Sr8PtBi5 (I-4) / optB88-vdW / density of states within about 0.4 eV of the Fermi level: 0.569 states/eV per atom
monoclinic CsCu$_2$P$_2$Rb$_3$ (Pm, monoclinic), substitutional Ba impurity at the Cs site, 1 of 4 replaced / HSE (remark: doubtful: it includes the strain energy of another functional's geometry) / substitution energy: 0.30 eV
Mo4Al3 (I4/mmm), Mn substituting for Mo (next to 6 Al and 8 Mo), 1 in 20 / HSE / substitution energy: 2.13 eV
TiAu2 (I4/mmm), Sc substituting for Ti, 1 in 9 / WC / density of states within about 0.4 eV of the Fermi level: 0.634 states/eV per atom / spin polarisation near the Fermi level: 23.49 % / net spin moment of the cell: 2.752 μB / largest spin moment on one atom: 0.272 μB
cubic AgCu$_4$Gd (F$\bar{4}$3m, cubic), substitutional Mn impurity at the Cu site, 1 of 16 replaced / r²SCAN / density of states within about 0.4 eV of the Fermi level: 0.440 states/eV per atom / spin polarisation near the Fermi level: -5.53 % / net spin moment of the cell: 33.16 μB / largest spin moment on one atom: 6.848 μB
trigonal O$_6$PtSrW (11$\bar{2}$0) surface (P312, trigonal), slab thickness = 7.9 Å / SCAN+rVV10 (remark: doubtful: a missing or small moment may come from starting with too little spin, or none) / ionization potential: 6.00 eV
monoclinic AsSb$_3$Te$_3$ (Pm, monoclinic) / optB88-vdW (remark: doubtful: it includes the strain energy of another functional's geometry) / energy of mixing from Sb4Te3 and As4Te3 in the R-3m structure: 1.966 meV/atom
monoclinic ordered SnS$_{0.25}$Se$_{1.75}$ (Cm, monoclinic), two-dimensional crystal, number of layers: 1 / HSE06+D3(BJ) (remark: doubtful) / ionization potential: 6.53 eV
SrPdNiZn (R3m) / HSE12 / density of states within about 0.4 eV of the Fermi level: 0.296 states/eV per atom
triclinic AuSn$_3$Sr$_3$ (P$\bar{1}$, triclinic), neutral vacancy on the Sn sublattice (next to 2 Sn), 28-atom supercell, elemental reference states / HSE (remark: doubtful: it includes the strain energy of another functional's geometry) / formation energy: 1.87 eV
monoclinic CdIn$_4$O$_8$Zn (C2/m, monoclinic), neutral Li in an interstitial position, 28-atom supercell, elemental reference states / HSE (remark: doubtful: it includes the strain energy of another functional's geometry) / formation energy: -0.57 eV
monoclinic Se$_2$Te (C2/m, monoclinic), two-dimensional crystal, 2-layer-thick film / LDA / electron affinity: 4.38 eV
rhombohedral Cr$_3$Ge$_2$V$_3$ (10$\bar{1}$0) surface (R32, rhombohedral), slab thickness = 3.8 Å / PET-OMat-S (machine-learned potential) / surface energy: 2.22 J/m2
hexagonal close-packed barium (0001) surface, slab thickness = 14.2 Å / HSE / calculated band gap: 0.00 eV [experiment: bulk Ba (Im-3m): band gap = 0 eV (a metal, no gap)]
cubic AgF$_6$Fr$_2$Ga (Fm$\bar{3}$m, cubic), substitutional Pb impurity at the Ga site, 1 of 4 replaced / GGA-PBEsol / substitution energy: 2.42 eV
Hf3Cu2Al7 (C2/m), Ag substituting for Cu, 1 in 6 / GGA-PBEsol / substitution energy: 0.58 eV